Calculated properties

GGA-PBE gives the zirconium niobium oxide ZrNb₃O₆ (No. 148) a computed electronic band gap of 0.99 eV. r²SCAN gives the rubidium chromium hafnium oxide Rb₂CrHfO₄ (No. 10) a computed electronic band gap of 1.96 eV. HSE gives NaLi₄Mg(BO₃)(CO₃)₂ (No. 6) (treated as non-magnetic) a computed electronic band gap of 6.13 eV. HSE gives intermetallic CsHgGaSn (No. 62) a computed electronic band gap of 0.00 eV. GGA-PBE gives HfTaN2 (P63/mmc) a computed electronic band gap of 0.00 eV. r²SCAN gives the strontium bismuth iron oxide Sr₂Bi₂Fe₄O₁₁ (No. 38) a computed electronic band gap of 1.84 eV. HSE predicts that Bi2PtO2S2 (Immm) has a computed electronic band gap of 1.30 eV. HSE gives the barium copper cadmium sulfide Ba₂Cu₂Cd₂S₅ (No. 12) a computed electronic band gap of 2.16 eV. Measurements on it find a band gap of 2.21 eV (UV-vis diffuse reflectance). an optimally tuned hybrid with spin-orbit coupling predicts that LuOCl (Pmmn) has a computed electronic band gap of 8.51 eV. r2SCAN+rVV10 predicts that Co4Mn5S8Cl2 (P-4m2) has a computed electronic band gap of 0.94 eV. HSE gives PbMgP2Se6 (R3) a computed electronic band gap of 2.46 eV. an optimally tuned hybrid with spin-orbit coupling gives beta-tantalum oxynitride (No. 14) a computed electronic band gap of 2.99 eV. Experimentally, it has a band gap of 2.5 eV.